Simulation summary

thortveitite-type In2O7Si2 by PET-OMAD-S (machine-learned potential) → volume 12.1 Å³ per atom [experimental value: volume 11.89 Å³/atom (300 K, diffraction)]
GaGeTa3V3 [R3], external pressure of 10 GPa by PBEsol → volume 14.3 Å³ per atom